| Compound | Symmetry | System | measured | Method | Remark | Result |
|---|---|---|---|---|---|---|
| lonsdaleite silicon | - | - | Si (Fd-3m): hole mass = 0.56 m_e (averaged value) | DFT-r2SCAN | - | directionally averaged hole effective mass (harmonic mean) 0.263 m₀ |
| yttrium scandium nitride (YSc4N5) | I4/m | - | - | PET-MAD-S 1.6 (machine-learned potential) | - | atomic volume 12.0 Å^3/atom |
| intermetallic MnCoPd2Ni2 | P2/m | - | - | DFT-PBEsol | - | magnetic moment 1.17 Bohr magnetons per atom |
| Pb2SSe | P3m1 | - | - | DFT-r2SCAN | doubtful | CBM effective mass 0.39 m₀ |
| intermetallic MgAu5Hg2 | I4/mmm | - | - | PET-MAD-S 1.6 (machine-learned potential) | - | E_f -0.16 eV atom⁻¹ |
| tantalum niobium platinum silicide (TaNb3Pt2Si4) | Cm | - | - | PET-OMat-S (machine-learned potential) | - | atomic volume 15.6 Å^3/atom |
| niobium tungsten silicide (Nb5WSi4) | P4/mmm | - | - | PET-OMat-S (machine-learned potential) | - | second-order elastic constant C44 3.48 GPa; Voigt-Reuss-Hill Poisson ratio ν_VRH 0.435 |
| strontium lanthanum iron oxide (SrLaFe2O5) | P4/mmm | - | - | PET-OMat-S (machine-learned potential) | - | second-order elastic constant C44 40.34 GPa; Voigt-Reuss-Hill Poisson ratio ν_VRH 0.310; longitudinal wave speed cL in a polycrystal 5.653 km/s; vt (polycrystal) 2.965 km/s; θD from the mean sound velocity 413.2 K |
| potassium sodium lanthanum fluoride (K2NaLaF6) | I4/m | - | - | DFT-HSE06 | - | calculated Eg^dir 8.339 eV |
| WSi2 | Pnma | -1.6% biaxial strain in the (001) plane | unstrained WSi2 (I4/mmm): volume = 13.48 Å³/atom (diffraction) | DFT (LDA) | - | atomic volume 13.6 Å^3/atom |
| HfSnS2Se2 | P-3m1 | - | - | vdW-DF-cx | doubtful: the gap is so narrow that the bands may be inverted | directionally averaged hole effective mass (harmonic mean) 0.271 m₀ |
| silver cadmium aluminum selenide (AgCd2AlSe4) | Cm | - | - | DFT-r2SCAN | - | D_calc 5.235 g cm⁻³; ⟨dNN⟩ 2.500 angstrom; cell length a 15.41 angstrom; b 4.174 angstrom; c-axis lattice parameter 7.405 angstrom; lattice angle β of the conventional cell 115.8 degrees |
| intermetallic CeZnCd | P-62m | - | - | MACE-MPA-0 (machine-learned potential) | - | second-order elastic constant C44 39.60 GPa; Voigt-Reuss-Hill Poisson ratio ν_VRH 0.266; longitudinal wave speed cL in a polycrystal 3.377 km/s; vt (polycrystal) 1.908 km/s; θD from the mean sound velocity 220.4 K |
| intermetallic Ti2TaW5 | P42/mmc | - | - | EAM (force field) | - | second-order elastic constant C44 130.3 GPa; Voigt-Reuss-Hill Poisson ratio ν_VRH 0.290; longitudinal wave speed cL in a polycrystal 5.004 km/s; vt (polycrystal) 2.719 km/s; θD from the mean sound velocity 354.9 K |
| intermetallic TiTaFeNi | F-43m | - | - | r²SCAN+rVV10 | doubtful | electronic DOS in a window of about ±0.2 eV centered on the Fermi energy 0.882 states/eV per atom; average vF 3.275 10⁵ m/s; spin polarisation in the vicinity of the Fermi level -6.03 %; largest single-site spin moment (m_max) 1.612 μ_B |
| B4P3As | Amm2 | - | - | SevenNet-l3i5 (machine-learned potential) | - | bulk modulus K 131 GPa |
| TiAg2Al | P4/mmm | - | - | PBEsol+DMFT | - | largest persistent d-electron local moment in the paramagnet 0.641 μ_B; maximum instantaneous local moment of a d shell 1.774 μ_B; mass enhancement factor 1.562 |
| cobalt chromium gallium oxide (Co2CrGaO6) | R3 | (0001) biaxial strain, ε = -0.8% | - | DFT-HSE06 | - | largest single-site spin moment (m_max) 2.815 μ_B; median energy of optical transitions 4.636 eV |
| LaRuPbSi | P21/m | +2% uniaxial strain along [010] | - | r²SCAN+SOC | - | calculated VBM–CBM gap 0.00 eV |
| zirconium nickel antimonide (ZrNi2Sb) | Fm-3m | - | - | DFT-PBEsol | - | atomic volume 15.2 Å^3/atom |
| 1T-silicon ditelluride | P-3m1 | +3% uniaxial deformation along [11-20] | - | HSE06+D3(BJ) | doubtful: the k-mesh, or the interpolation on it, may be too coarse | electronic DOS in a window of about ±0.2 eV centered on the Fermi energy 0.324 states/eV per atom; average vF 5.193 10⁵ m/s |
| intermetallic MgScInAl | Pmmm | - | - | AM05 | - | atomic volume 19.8 Å^3/atom |
| intermetallic TiMn2Ga | Fm-3m | - | - | DFT-r2SCAN | doubtful | electronic DOS in a window of about ±0.2 eV centered on the Fermi energy 0.704 states/eV per atom; average vF 4.172 10⁵ m/s; spin polarisation in the vicinity of the Fermi level -28.23 %; GH 58.14 GPa; aggregate Young's modulus Y (VRH) 142.9 GPa; second-order elastic constant C11 126.7 GPa |
| ScVTa2O8 | P2 | - | - | DFT-r2SCAN | - | D_calc 7.141 g cm⁻³; ⟨dNN⟩ 1.954 angstrom; cell length a 4.723 angstrom; b 5.662 angstrom; c-axis lattice parameter 5.093 angstrom; lattice angle β of the conventional cell 90.03 degrees |
| NbRh3B | Pm-3m | - | - | DFT (LDA) | - | electronic DOS in a window of about ±0.2 eV centered on the Fermi energy 1.326 states/eV per atom |
| C14H4S12 | P-1 | +2% uniaxial strain along [010] | - | DFT (LDA) | - | calculated Eg^dir 1.031 eV |
| intermetallic SrNi2In2 | C2/m | - | - | DFT-r2SCAN | - | electronic DOS in a window of about ±0.2 eV centered on the Fermi energy 0.634 states/eV per atom; GH 27.87 GPa; aggregate Young's modulus Y (VRH) 72.51 GPa; Voigt-Reuss-Hill Poisson ratio ν_VRH 0.301; longitudinal wave speed cL in a polycrystal 3.805 km/s; vt (polycrystal) 2.031 km/s |
| Eu3HgSTe3 | R3m | (11-20) biaxial strain, ε = +2% | - | DFT-r2SCAN | - | electronic DOS in a window of about ±0.2 eV centered on the Fermi energy 1.772 states/eV per atom; spin polarisation in the vicinity of the Fermi level 96.64 %; largest single-site spin moment (m_max) 6.883 μ_B; E_strained − E_unstrained 3.755 meV per atom; mean in-plane stress σ∥ (positive = tensile) 1.050 GPa |
| Ta4MoSSe9 | R3m | +2.4% biaxial strain in the (0001) plane | - | r²SCAN+rVV10 | - | cell length a 3.495 angstrom; c-axis lattice parameter 95.41 angstrom; D_calc 7.714 g cm⁻³; ⟨dNN⟩ 2.584 angstrom; minimum distance from S to its nearest neighbors 2.496 angstrom; maximum first-shell bond length around sulfur 2.496 angstrom |
| CaPt2ZnGa | P4/nmm | - | - | DFT-HSE06 | - | E_f -0.90 eV atom⁻¹ |
| MgLi2SiTe4 | I-42m | - | - | DFT-r2SCAN | - | θD from the mean sound velocity 188.6 K |
| intermetallic Pt4NiAl2Ru3 | Amm2 | - | - | DFT-PBEsol | - | electronic DOS in a window of about ±0.2 eV centered on the Fermi energy 1.036 states/eV per atom; GH 113.2 GPa; aggregate Young's modulus Y (VRH) 296.0 GPa; Voigt-Reuss-Hill Poisson ratio ν_VRH 0.308; longitudinal wave speed cL in a polycrystal 5.308 km/s; vt (polycrystal) 2.796 km/s |